Computed values

When the CsScF4 (100) surface (I-4m2, #119) (12.2 Å film) is calculated with GGA-PBEsol, the ionization potential is 7.78 eV.

When ordered Ge0.5Si2.5N4 (R-3m, #166) is calculated with GGA-PBE, the a-axis length is 5.563 Å and the c-axis length is 13.69 Å.

We ran PET-MAD-S 1.6 (machine-learned potential) on Ca2HfZrTe6 (P21/c, #14) and found that its bulk modulus B is 44 GPa.

When a neutral S vacancy (site 1 of 3) in NbMo2S3Se3 (P3m1) (36-atom cell) is calculated with GFN1-xTB (tight binding), the density of states within about 0.4 eV of the Fermi energy is 0.398 states/eV per atom.

When the Cu3Au-type TiPt3 (111) surface (9.0 Å film) is calculated with GGA-PBE, the E_vac − EF is 5.23 eV. When it is measured, the work function is 5.02 eV (single crystal, (111) face, ultraviolet photoelectron spectroscopy).

When Fe (Fm-3m, #225) is calculated with WC (remark: doubtful), the largest on-site spin moment is 0.000 μ_B. In experiments on Fe (fcc, Fm-3m), the ordered moment is 0.7 μB (for Fe, metastable fcc phase).

We ran r²SCAN on A15 Zr3Sn and found that its a-axis length is 5.637 Å. In experiments on it, a = 5.634 Å (beta-W type, Guinier X-ray diffraction).

We ran GGA-PBE on the ordered NiGe0.5Si0.5 (010) surface (Pmc21, #26) (5.8 Å film) and found that its γ_surf is 1.90 J/m².

We ran GGA-PBEsol on the hexagonal close-packed Re (0001) surface (11.1 Å film) and found that its γ_surf is 3.09 J/m².

We ran r²SCAN on KLiTa2O6 (C2, #5) and found that its hole eff. mass (directional harmonic avg.) is 1.641 m₀.

We ran GGA-PBE on a substitutional titanium atom in Nb (1 in 32) and found that its density of states within about 0.4 eV of the Fermi energy is 1.402 states/eV per atom.

When a neutral carbon-site vacancy (site 2 of 3) in a sheet of Pb3Si2C3 (32-atom cell) is calculated with GGA-PBEsol (remark: doubtful), the E_vac − EF is 4.16 eV.

When neutral antisite aluminum on the ruthenium sublattice (8-fold site) in Ru3Rh2NiAl6 (C2/m, #12) (24-atom cell, from the pure elements) is calculated with PET-OMAD-S (machine-learned potential), the formation energy is 1.18 eV.

When Ga2AlNP2 (Cm, #8) is calculated with GGA-PBE, the hole eff. mass (directional harmonic avg.) is 0.502 m₀, the G_VRH is 59.08 GPa, the VRH Young's modulus is 147.2 GPa, the VRH Poisson's ratio is 0.246 and the empirically estimated Vickers hardness is 8.921 GPa.

When the (11-20) surface of rhombohedral Bi (R-3m) (13.7 Å film) is calculated with optB88-vdW (remark: doubtful: it includes the strain energy of another functional's geometry), the γ_surf is 0.55 J/m². As measured, Bi (phase not stated) has a mean surface energy of 0.55 J/m² (523 K).

We ran revPBE on the (110) surface of NaLiCl2 (P4/mmm) (13.4 Å film) (remark: doubtful: it includes the strain energy of another functional's geometry) and found that its γ_surf is 0.00 J/m².

We ran LDA on neutral interstitial phosphorus in MoP (P3m1, #156) (36-atom cell, P-rich) (remark: doubtful: it includes the strain energy of another functional's geometry) and found that its formation energy is 4.13 eV.

When the BVS4 (100) surface (I-4, #82) (10.1 Å film) is calculated with GGA-PBEsol (remark: doubtful: the gap is so narrow that the bands may be crossed or inverted), the computed energy gap is 0.11 eV.

We ran GGA-PBE on a neutral gallium-site vacancy (4-fold site) in Ga2O3 (P-1, #2) (30-atom cell) and found that its total spin magnetic moment of the cell is 3 μ_B and its largest on-site spin moment is 0.633 μ_B.

When I substituting for Se (next to 2 Ti and 1 Zr) in a sheet of ZrTiSe2Te2 (25% I) is calculated with GGA-PBE, the out-of-plane distance between the outermost atoms is 3.682 Å, the average of the 3 shortest interatomic distances from the doping site is 2.943 Å and the relative change in area per atom is 1.646 %.

We ran MACE-MPA-0 (machine-learned potential) on a neutral carbon-site vacancy in MgPbC2N4 (C2/m, #12) (32-atom cell, from the pure elements) and found that its formation energy is 1.60 eV.

When CsRb3As4O8 (Pm, #6) is calculated with r²SCAN, the formation energy is -1.67 eV atom⁻¹.

We ran r2SCAN+D3(BJ)-ATM on the TiMoAl6 (010) surface (C2/m, #12) (3.8 Å film) and found that its E_vac − EF is 4.30 eV.

When the (11-20) surface of PtCoO2 (R-3m) (5.6 Å film) is calculated with r²SCAN (remark: doubtful: it includes the strain energy of another functional's geometry), the γ_surf is 2.01 J/m².

We ran HSE06@PBE on a two-dimensional crystal of ordered Sn0.5Ge0.5Se (Pmc21, #26) (1 layer) (remark: doubtful) and found that its ionization potential is 4.61 eV.

We ran r²SCAN on neutral interstitial tantalum in Zr2TaC (P63/mmc, #194) (32-atom cell) and found that its maximum displacement of a host atom from its unrelaxed position is 0.921 Å.

When quartz (SiO2) (P3221, #154) is calculated with HSE06@PBE, the computed direct gap Eg,dir is 7.986 eV. Experimentally, SiO2 (P42/mnm) has an optical gap of 8.75 eV (single crystal, 290 K, optical absorption threshold).

When a zinc dopant on a cobalt site in LaCoCuSi2 (I-4m2, #119) (1 in 5) is calculated with GGA-PBEsol, the a-axis length is 4.091 Å, the c-axis length is 9.755 Å, the average of the 4 shortest interatomic distances from the doping site is 2.495 Å and the relative variation of the volume per atom is 1.155 %.

We ran r²SCAN on Zr substituting for Ta in TaWMo (I4mm) (1 in 9) and found that its substitution energy E_sub is 0.64 eV.

When a neutral sulfur-site vacancy in NiS (P-3m1, #164) (36-atom cell, Ni-rich) is calculated with GGA-PBEsol, the formation energy is 0.27 eV.

When the PtNi2 (100) surface (Immm, #71) (4.0 Å film) is calculated with vdW-DF-C09, the γ_surf is 3.02 J/m².

We ran BLYP on LaYO3 (P3m1, #156) (remark: doubtful: it includes the strain energy of another functional's geometry) and found that its formation energy is -3.55 eV atom⁻¹.